Simulation summary

crystal	symmetry	lab value	functional	remark	result
wurtzite CdSe	P6_3mc, No. 186	-	r²SCAN+D4	without LO-TO splitting	highest zone-center phonon 187 cm-1
colquiriite-type AlSrLiF6	-	-	vdW-DF3-opt2	-	bulk modulus 64 GPa
cubic CeO2	-	volume = 13.18 Å³/atom (298 K, diffraction)	vdW-DF-cx	-	volume 13.3 Å³/atom
ZnCo2O4	Fd-3m	-	B3LYP	-	volume 9.6 Å³/atom
BaTm2ZnO5	Pnma	a = 12.258, b = 5.684, c = 7.01 Å (diffraction, on the paper's own axes)	revPBE	-	lattice constant a 12.358 Å; lattice constant b 5.726 Å; lattice constant c 7.115 Å
goslarite (ZnSO4·7H2O)	-	formation enthalpy = -3078.5 kJ/mol for ZnSO4(H2O)7 (goslarite, 298 K)	rev-vdW-DF2	-	formation energy -1.14 eV/atom
tolbachite (CuCl2)	C2/m	ordered moment = 0.5 μB (for Cu, at 2 K, by neutron diffraction, on a powder)	r²SCAN	-	spin moment of Cu 0.56 μB
orpiment (As2S3)	-	volume = 23.14 Å³/atom (diffraction)	r²SCAN+D3	-	volume 23.6 Å³/atom